Computed values

DFT-LDA predicts that FeB-type SiTi has a lattice constant a of 6.399 Å, a lattice constant b of 3.586 Å, a lattice constant c of 4.921 Å, a density of 4.467 g/cm³, a mean distance to the nearest neighbour of 2.446 Å and a shortest distance between two atoms of 2.371 Å. Experimentally, SiTi (Pnma) has a = 6.55, b = 3.64, c = 4.99 Å (published cell of synthetic SiTi, on the paper's own axes) and a density of 4.21 g/cm³ (X-ray).

GGA-PBEsol predicts that Y substituting for Mg (site 1 of 3) in MgZnO2 (P3m1) (1 in 9) has a lattice constant a of 3.323 Å, a lattice constant c of 15.31 Å, a mean distance from the doped site to its 4 nearest neighbours of 2.154 Å and a change in volume per atom of 2.926 %.